We ran SevenNet-l3i5 (machine-learned potential) on Sc2ZrTi3Mn2P4 (space group Cm) and found that its atomic volume is 15.3 Å³/atom. We ran DFT (r2SCAN) on Y4InSe2S (space group I4/mmm) and found that its atomic volume is 24.8 Å³/atom. We ran MACE-MPA-0 (machine-learned potential) on Ba3CaPd2O6 (barium calcium palladium oxide) (space group C2) and found that its atomic volume is 17.1 Å³/atom. When Sb2ScBiSe3Te3 (space group Pm) is calculated with HSE06+D3, the atomic volume is 29.7 Å³/atom. When SrPb2Te3 (space group C2/m) is calculated with hybrid DFT (HSE06), the atomic volume is 35.7 Å³/atom. When the Ru-Pd-Zn-Ga compound RuPdZnGa (space group F-43m) is calculated with DFT (r2SCAN), the atomic volume is 13.6 Å³/atom. We ran DFT (r2SCAN) on Y5Cd (space group P4/mmm) and found that its atomic volume is 31.1 Å³/atom. We ran PET-OMat-S+D3(BJ) (machine-learned potential) on potassium manganese fluoride (space group I4/mcm) (remark: not the ground state) and found that its atomic volume is 15.0 Å³/atom. In the lab, KMnF3 (Pm-3m) shows a volume of 14.70 Å³/atom (298 K, diffraction). We ran DFT (r2SCAN) on the Au-Ag compound Au2Ag (space group Pnma) and found that its atomic volume is 17.4 Å³/atom. We ran DFT-PBEsol on the Fe-Co-Pt-Ni compound Fe3Co2Pt4Ni (space group Pmm2) and found that its atomic volume is 12.8 Å³/atom. We ran BEEF-vdW on Pb4Sn4Se5STe2 (space group Fmm2) and found that its atomic volume is 31.3 Å³/atom. We ran DFT (r2SCAN) on W5TaMo3 (space group Imm2) and found that its atomic volume is 16.1 Å³/atom. We ran DFT-PBEsol on the Au-Ag-In compound AuAg2In (space group P-3m1) and found that its atomic volume is 18.2 Å³/atom. We ran DFT (r2SCAN) on the Hf-Ir compound HfIr3 (space group Pm-3m) and found that its atomic volume is 15.3 Å³/atom. When it is measured, the volume is 15.23 Å³/atom (diffraction). We ran DFT (r2SCAN) on the Ir-Co-Pt compound Ir2Co4Pt (space group C2) and found that its atomic volume is 12.9 Å³/atom. We ran DFT-PBEsol on Sb4As2SeS2 (space group C2/m) and found that its atomic volume is 25.7 Å³/atom.